Simulation summary

As measured, ScVO4 (I41/amd) has a volume of 11.72 Å³/atom (diffraction). Calculations on zircon-type ScVO4 in I41/amd with GGA-PBE yield a volume of 12.0 Å³ per atom.
With r²SCAN, we obtain for Ca3MoO6 in R-3 a theoretical band gap of 2.99 eV.